{"formula": "Cs2SF4Cl2", "sg": "I4/m", "xc": "DFT (r2SCAN)", "remark": "doubtful", "electron band mass [m0]": 2.21}
{"formula": "Ba2SrO3", "sg": "P-3m1", "xc": "DFT (LDA)", "remark": "without LO-TO splitting", "highest optical phonon frequency at Γ [cm^-1]": 420}
{"formula": "Ti5WCu2", "sg": "I4/mmm", "xc": "PET-OMat-S (machine-learned potential)", "softest optical mode frequency at q = 0 (negative if unstable) [cm^-1]": 63.69}
{"formula": "TeI3", "sg": "Cm", "case": "keeping the TeBr3 lattice", "xc": "HSE06+D3", "softest optical mode frequency at q = 0 (negative if unstable) [cm^-1]": 30.86}
{"formula": "ZrTaSi", "sg": "P-62m", "case": "keeping the ZrMoSi lattice", "xc": "DFT (LDA)", "N(E) within ~0.2 eV of EF [states/eV per atom]": 0.919}
{"formula": "CsRbLiInH6", "sg": "P3m1", "case": "-1.6% isotropic strain within the (0001) plane", "xc": "TASK", "calculated direct gap Eg,dir [eV]": 3.564}
{"formula": "MgV2S5O", "sg": "Cm", "xc": "DFT (PBEsol)", "calculated energy gap [eV]": 0.64}
{"formula": "In6GaP7", "sg": "R3m", "xc": "DFT (PBEsol)", "hole eff. mass (directional harmonic avg.) [m0]": 0.130, "Hill-averaged shear modulus GH [GPa]": 33.81, "Young's modulus (Voigt–Reuss–Hill average) [GPa]": 87.07, "C11 [GPa]": 119.2, "C12 [GPa]": 45.15}
{"formula": "ordered Ta0.25Nb0.75", "sg": "P2/m", "xc": "DFT (PBEsol)", "B0 [GPa]": 188}
{"formula": "VB4", "sg": "C2/m", "xc": "TPSS", "N(E) within ~0.4 eV of EF [states/eV per atom]": 0.317}
{"formula": "ZnIn2HfO6", "sg": "R3", "xc": "MACE-MPA-0 (machine-learned potential)", "remark": "without LO-TO splitting", "highest optical phonon frequency at Γ [cm^-1]": 635}
{"formula": "Ag3Cu2In", "sg": "P-6m2", "xc": "hybrid DFT (HSE06)", "calculated energy gap [eV]": 0.00}
{"formula": "BaMgPH", "sg": "P63mc", "case": "-3% biaxial strain in the (0001) plane, other dimensions held", "xc": "DFT (r2SCAN)", "remark": "without LO-TO splitting", "highest optical phonon frequency at Γ [cm^-1]": 1226}
{"formula": "MoRh2Cu", "sg": "I4/mmm", "xc": "vdW-DF3-opt1", "N(E) within ~0.4 eV of EF [states/eV per atom]": 0.647}
{"formula": "Si", "sg": "Ia-3", "case": "at 1.5 GPa", "xc": "DFT (PBEsol)", "remark": "without LO-TO splitting", "highest optical phonon frequency at Γ [cm^-1]": 468, "expt.": "Si (diamond cubic, Fd-3m) at ambient pressure: highest zone-centre phonon = 520 cm⁻¹ (single crystal, micro-Raman)"}
{"formula": "zinc-blende SnC", "sg": "F-43m", "xc": "DFT (LDA)", "calculated energy gap [eV]": 0.98}